[PBEsol] Cs₂PdI₂F₄ (C2/m) (remark: doubtful): CBM effective mass = 0.19 mₑ
[HSE06] BaS2 (C2/c), +6.75% shear strain between [100] and [010]: calculated VBM–CBM gap = 2.4 eV; vs measured: BaS2 (C2/c): band gap = 2.72 eV (nanostructure, diffuse reflectance)
[LDA] GaNbS4 (P2/m) (remark: doubtful: it includes the strain energy of another functional's geometry): ΔH_f = -0.8 eV atom⁻¹
[PBEsol] BaPbZr2O6 (I4mm), -1.6% biaxial strain in the (001) plane: hole effective mass m_h* harmonically averaged over directions = 0.941 mₑ, strain energy per atom = 6.981 meV per atom, average in-plane normal stress (+ tensile, − compressive) = -4.462 GPa
[GFN1-xTB (tight binding)] corundum-type Ga₂O₃, -1.5% equibiaxial strain in (112̄0), other strain components zero: strain energy per atom = 4.704 meV per atom, average in-plane normal stress (+ tensile, − compressive) = -5.032 GPa
[PBE] MoWRu₄Co₂ (P6̄m2): D(E) averaged from about 0.2 eV below to about 0.2 eV above E_F = 1.133 states/eV per atom, spin polarization near E_F = -0.56 %, largest single-site spin moment (m_max) = 1.349 μB
[PBE] KLaHf2O6 (Amm2): cell volume per atom = 14 A^3/atom
[LDA] Pb₂Zr₂Se₃Te₃ (Amm2): D(E) averaged from about 0.2 eV below to about 0.2 eV above E_F = 0.232 states/eV per atom
[HSE06@PBE] TaNbO₅ (Pm): calculated VBM–CBM gap = 3.6 eV
[PBE+D3(BJ)-ATM] zinc-blende GaN, -2.4% (001) biaxial strain: static dielectric constant = 10; vs measured: unstrained GaN (zincblende, F-43m): static permittivity = 9.3
[PBEsol] delta-MoN (P63mc), -3% uniaxial strain along [0001]: uniaxial tensile stress (negative in compression) = -18.34 GPa
[r²SCAN] InAl₂PAs₂ (Imm2): cell volume per atom = 24 A^3/atom